## CrTa2C3 (Immm, orthorhombic), +2% biaxial strain in (001), no Poisson relaxation
MACE-MPA-0 (machine-learned potential) results
E_strained − E_unstrained: 17.14 meV per atom
average in-plane stress (tensile positive): 12.58 GPa

## rock-salt TiC (Fm-3m), +2% uniaxial strain along [001]
GFN1-xTB (tight binding) results
remark: without LO-TO splitting
highest-frequency Γ mode without LO–TO splitting: 397 cm^-1

## InSb (P4/nmm)
r2SCAN+rVV10 results
remark: doubtful
DOS near EF (about ±0.2 eV): 0.200 states/eV per atom
mean magnitude of the group velocity on the Fermi surface: 5.667 10⁵ m/s

## α-MoB2 (P6/mmm, hexagonal)
GGA-PBEsol results
Debye temperature ΘD from the average sound velocity: 768.2 K
lab value: MoB2 (phase not stated): Debye temperature 534 K (calorimetric, low temperature, acoustic modes only convention, low-temperature heat capacity)

## TaCr3CN3 (P3m1, trigonal), uniaxially strained by -1.6% along [0001]
GGA-PBEsol results
remark: without LO-TO splitting
highest-frequency Γ mode without LO–TO splitting: 765 cm^-1

## ScLi6K (R-3m, rhombohedral)
LAK results
DOS near EF (about ±0.2 eV): 0.790 states/eV per atom

## CsCl-type CoTi
DFT-LDA results
DOS near EF (about ±0.2 eV): 1.300 states/eV per atom
mean magnitude of the group velocity on the Fermi surface: 3.132 10⁵ m/s
highest spin magnetic moment among all atomic sites: 0.517 μ_B

## AlTi (P-6m2, hexagonal), at 4 gigapascals
SevenNet-0 (machine-learned potential) results
V/N: 16.1 Å^3/atom

## IrSrPb2O6 (Fm-3m, cubic), at 3 gigapascals
GGA-PBEsol results
DOS near EF (about ±0.2 eV): 0.552 states/eV per atom

## PtAuCd2Ge2 (R-3m)
SevenNet-l3i5 (machine-learned potential) results
lowest optical phonon frequency at Γ (imaginary shown as negative): 20.45 cm^-1

## SnSi3C4 (Amm2, orthorhombic), uniaxially strained by +0.8% along [100]
GGA-PBEsol results
cell parameter a: 3.225 angstrom
b lattice parameter: 6.419 angstrom
cell length c: 9.045 angstrom
ρ: 4.452 g/cm3
mean distance to the closest neighbouring atom: 1.917 angstrom
shortest Sn–X distance (X in the first shell): 2.076 angstrom

## hcp Hf (P63/mmc, hexagonal)
AM05 results
computed band gap Eg: 0.00 eV
lab value: band gap 0 eV (a metal, no gap)

## Pt2InAs (Pmn21)
DFT-LDA results
ΔHf: -0.40 eV per atom

## Ru2CuAg (Pmmm, orthorhombic)
GGA-PBEsol results
computed band gap Eg: 0.00 eV

## AlGa2In3P6 (Cm, monoclinic)
PET-OMAD-S (machine-learned potential) results
ΔHf: -0.30 eV per atom

## Y2C2IBr, sheet, +3% uniaxial strain in its plane, at right angles to a shortest lattice vector
GGA-PBE results
cell parameter a: 3.836 angstrom
b lattice parameter: 7.387 angstrom
mean distance to the closest neighbouring atom: 2.226 angstrom
thickness d from the bottommost to the topmost atom: 6.713 angstrom
shortest Br–X distance (X in the first shell): 2.906 angstrom
longest Br–neighbour distance in the first coordination sphere: 3.141 angstrom

## Ru2Nb (Fd-3m, cubic)
SCAN results
DOS near EF (about ±0.2 eV): 1.113 states/eV per atom

## gray Se
MACE-MPA-0 (machine-learned potential) results
lowest optical phonon frequency at Γ (imaginary shown as negative): 60.18 cm^-1

## Cu5AgCl6 (P3m1, trigonal)
PET-OMat-S+D3(BJ) (machine-learned potential) results
ΔHf: -0.51 eV per atom

## Mg2Zn3O5 (I-4m2)
rigid-ion Morse (force field) results
bulk modulus: 138 GPa

## VTa2O6 (P42/mnm, tetragonal), antiferromagnetic order between adjacent (001) planes
r2SCAN0 results
highest spin magnetic moment among all atomic sites: 2.495 μ_B

## In2CdSe4 (I-42m, tetragonal), at 3 gigapascals
B3LYP results
computed minimum direct band gap: 1.839 eV
lab value: In2CdSe4 (β) at ambient pressure: smallest direct gap 1.49 eV (300 K, unpolarized, absorption)

## Ti3ZrSi4 (Pm, monoclinic)
GGA-PBEsol results
DOS near EF (about ±0.2 eV): 0.301 states/eV per atom

## Pb3MgS2Se2 (Cm, monoclinic)
DFT-LDA results
ΔHf: -0.83 eV per atom